First-principles data

compound; symmetry; system; functional; remark; top zone-centre optical mode [1/cm]; lab value
CdZnS2; P3m1; -; PBE+D3; without LO-TO splitting; 330; -
CaZn3O4; R3m, No. 160; -; DFT-PBEsol; without LO-TO splitting; 598; -
copper tungsten sulfide; -; 2D form, +1% biaxial strain in its plane; DFT (r2SCAN); without LO-TO splitting; 459; -
TaWMoN3; P-6, No. 174; -; MACE-MPA-0 (machine-learned potential); without LO-TO splitting; 540; -
tungsten disulfide; P6_3/mmc, No. 194; +2% uniaxial strain along [11-20]; DFT (LDA); without LO-TO splitting; 438; WS2 (P63/mmc): highest zone-centre phonon 438 cm⁻¹ (at 300 K, by infrared reflectance, on a pressed pellet)
CuPt-type In0.5Al0.5P; -; at 2 GPa; DFT-PBEsol; without LO-TO splitting; 431; -
hafnium oxide; P4_2/nmc, No. 137; at 9 GPa; PET-OMat-S+D3(BJ) (machine-learned potential); without LO-TO splitting; 697; HfO2 (P21/c) at ambient pressure: highest zone-centre phonon 773 cm⁻¹ (Raman scattering)
BaSr2MgSn2O8; P-3m1, No. 164; -; rigid-ion Morse (force field); without LO-TO splitting; 861; -
greenockite (cadmium sulfide); -; +2% biaxial strain in the (0001) plane; CHGNet 0.3.0+D3(BJ) (machine-learned potential); without LO-TO splitting; 239; CdS (F-43m): highest zone-centre phonon 246 cm⁻¹ (film, 4.1 nm, 100 K, in situ resonant Raman)
ordered Sn0.5Ge0.5O; P4/nmm, No. 129; -3% biaxial strain in the (001) plane; DFT (LDA); without LO-TO splitting; 581; -
Cu2InScO4; P-3m1, No. 164; on the lattice of Cu2InAlO4; SevenNet-l3i5 (machine-learned potential); without LO-TO splitting; 792; -
cubic zincblende aluminum nitride; -; on the lattice of GaN; DFT-PBEsol; without LO-TO splitting; 578; AlN (F-43m): highest zone-centre phonon 646 cm⁻¹ (film, infrared spectroscopic ellipsometry)
ordered SnS0.5Se0.5; P4/mmm, No. 123; -; DFT (r2SCAN); without LO-TO splitting; 94; -
fluorite-type lutetium dihydride; Fm-3m, No. 225; -3% biaxial strain in the (001) plane, other dimensions held; DFT (r2SCAN); without LO-TO splitting; 1297; unstrained LuH2 (Fm-3m): highest zone-centre phonon 1200 cm⁻¹ (powder, Raman spectroscopy)
CdZnF4; Cmmm; -; DFT-PBE; without LO-TO splitting; 463; -
CdI2-type magnesium bromide; -; +0.5% biaxial strain in the (0001) plane; PBE+D3(BJ); without LO-TO splitting; 299; -
HfTaSe4; P2/m, No. 10; +1.2% biaxial strain in the (100) plane; PBE+D3(BJ); without LO-TO splitting; 240; -
CuAu-ordered AlInAs2; P-4m2; +1.6% uniaxial strain along [110], other dimensions held; DFT-PBEsol; without LO-TO splitting; 338; -
ordered Sn0.25Si0.5Ge0.25O2; C2, No. 5; +1.2% uniaxial strain along [010]; DFT-PBEsol; without LO-TO splitting; 1070; -
Mg4SnO5; R-3m, No. 166; -; MACE-MPA-0 (machine-learned potential); without LO-TO splitting; 578; -
rutile MgF2; P42/mnm; +1% biaxial strain in the (001) plane; DFT-PBEsol; without LO-TO splitting; 494; unstrained MgF2 (P42/mnm): highest zone-centre phonon 515 cm⁻¹ (polarized Raman scattering at room temperature)
molybdenum ditelluride; -; 2D form, -1.6% uniaxial strain in its plane, at right angles to a shortest lattice vector; DFT (r2SCAN); without LO-TO splitting; 293; -
LaTiO2Te; P4/mmm, No. 123; -; MACE-MPA-0 (machine-learned potential); without LO-TO splitting; 319; -
ordered In0.5GaAl0.5O3; R3, No. 146; -; DFT (r2SCAN); without LO-TO splitting; 696; -